Simulation summary

According to r2SCAN+rVV10, BiGaO2(CO3) in Pbcm has a ρ_calc of 6.26 g/cm3, a formation energy ΔE_cp relative to the most competing phases of 103 meV per atom and a cohesive energy E_c of 5.02 eV/atom.
At the r²SCAN level, RbInGeCl6 in P-1 shows a total magnetic moment per atom of 0.00 μB per atom.
According to r²SCAN, the TcTe2O6 (100) surface in P-42_1m has a surface formation energy of 0.83 J/m2.
According to HSE06, trirutile Al2TeO6 has an enthalpy of formation of -2.22 eV/atom.
According to r²SCAN, Ti3B in Pnma has a cell volume per atom of 14.1 Å^3/atom.
According to r2SCAN+U, åkermanite-type Sr2FeSi2O7 has a K_0 of 93 GPa.
At the r²SCAN level, Mg3Ru2In5 in Cmme shows a cell volume per atom of 23.6 Å^3/atom.
According to r2SCAN+rVV10, Y2ZnAs2Se in P3m1 has a total magnetic moment per atom of 0.00 μB per atom.
At the r2SCAN+rVV10 level, Zn4SnO5 in Iba2 shows an enthalpy of formation of -1.61 eV/atom.
At the r2SCAN+U level, Ti5O8 in R3 (remark: the magnetic order is undecided) shows a total magnetic moment per atom of 0.00 μB per atom.
According to HSEsol, TlCuFe2Se4 in P3_1 has a total magnetic moment per atom of 0.00 μB per atom.
According to r²SCAN, Mg3MoN4 in P-1 has a ρ_calc of 4.39 g/cm3 and a cohesive energy E_c of 4.43 eV/atom.
According to PBEsol, the MgVMo3N6 (11-20) surface in P-6c2 has a work function of 3.90 eV.
At the r²SCAN level, the NaInSnO4 (001) surface in P2_1/c shows a surface formation energy of 1.00 J/m2.
At the r²SCAN level, NaSc5Ti2VN9 in P3m1 shows a maximum local magnetic moment of 1.20 μ_B, a saturation magnetic polarisation J_s of 0.00 T, a magnitude of the spin polarisation of the Fermi-level density of states of 0.00 % and a ferromagnetic stabilization energy relative to the lowest competing magnetic order of -107 meV per magnetic atom.
At the r²SCAN level, zinc titanium nitride (ZnTiN2) in P-4m2 (NSP calculation) shows a calculated E_g of 1.86 eV.
At the HSE06 level, CaSn2O4 in Imma shows a calculated smallest valence-to-conduction band separation at the same k-point of 2.70 eV.
According to PBEsol+DMFT at 600 K with a fixed double counting, paramagnetic, NiNb8Si2Te8 in I222 (double counting: fixed, bands: pbesol, kelvin: 600) has a paramagnetic DMFT band gap of 0.0 eV, a maximum persistent local magnetic moment along one axis in the paramagnetic state (DMFT) of 0.17 μ_B and a maximum root-mean-square z component of the instantaneous local moment in DMFT of 1.72 μ_B.
According to r²SCAN, Nb5Pd in Cmmm has a shear modulus of 61 GPa and a Young's modulus (Y) of 164 GPa.
According to r²SCAN, Mn2CoGa in P4_2/mnm has a ρ_calc of 7.58 g/cm3, a formation energy ΔE_cp relative to the most competing phases of 80 meV per atom, a cohesive energy E_c of 3.70 eV/atom and a density of states at the Fermi level of 0.41 per eV per atom.
According to r²SCAN, YMn3C in Pm-3m has a ρ_calc of 6.05 g/cm3, a cohesive energy E_c of 4.24 eV/atom and a density of states at the Fermi level of 0.727 per eV per atom.
At the r2SCAN+rVV10 level, ZrSnO3 in P2_1/c shows an enthalpy of formation of -2.83 eV/atom.
At the r²SCAN level, Mg19P2N10Te in P6_3/mmc shows a shear modulus of 56 GPa and a Young's modulus (Y) of 140 GPa.
According to r2SCAN+rVV10, MnFeSnSe3 in P-1 has a maximum local magnetic moment of 4.34 μ_B, a saturation magnetic polarisation J_s of 0.00 T and a ferromagnetic stabilization energy relative to the lowest competing magnetic order of -119 meV per magnetic atom.
According to a Pourbaix diagram (r2SCAN, with tabulated energies of ions and oxides), Fe8S7Cl in P4mm has a maximum fraction of atoms other than O and H dissolved or released as gas at pH 0 between −0.2 and 0.2 V of 100 %, a volume of O-bearing solid corrosion products normalised to the parent volume where the parent is least stable in the −0.2 to 0.2 V window at pH 0 of 0.00 and a max. ΔG_pbx (pH 0, −0.2 to 0.2 V) of 0.54 eV/atom.
According to HSE06, MnAlO3(OH) in Pm has a calculated E_g of 3.12 eV.
According to HSE06, strontium hydride iodide (SrHI) in P4/nmm has a calculated E_g of 4.32 eV.
According to r2SCAN+rVV10, Bi2Sn3Te6 in R-3m has an enthalpy of formation of -0.26 eV/atom.
According to r²SCAN, ThOs4B4 in P42/n has a shear modulus of 137 GPa and a Young's modulus (Y) of 355 GPa.
At the HSE06 level, SrMn2N2 in I4/mmm shows a calculated smallest valence-to-conduction band separation at the same k-point of 1.61 eV.
According to r²SCAN, Mo3Fe2 in P4/mbm (NSP calculation) has a cell volume per atom of 13.5 Å^3/atom.
At the AFQMC on cohesion (with the RPA's size correction) level, ordered Ba0.5Sr0.5ZrO3 in I-42m shows a cohesive energy from auxiliary-field quantum Monte Carlo of 6.88 eV/atom and a proportion of the cohesion energy arising from correlation effects of 33 %.